According to DFT-PBEsol, PbHg3S2Se2 (space group Pmm2) (Aem2 order) has a formation energy from the elements of -0.2 eV atom⁻¹.
According to DFT (r2SCAN), YLuO3 (space group Pnma) has a hole effective mass (harmonic mean over directions) of 1.010 m_e.
At the hybrid DFT (HSE06) level, CdHg3MgS5 (space group R3m) (external pressure of 1.5 GPa) shows a calculated direct gap E_g,dir of 1.058 eV.
Measurements on FeBr2 (P-3m1) find a saturation moment per atom of 1.416 μB (in a saturating field, 4.2 K, magnetization above the metamagnetic transition at 3.15 T). According to rVV10, CdI2-type iron dibromide (up-up-down magnetic order) has a net magnetization of 0.4 μB per atom.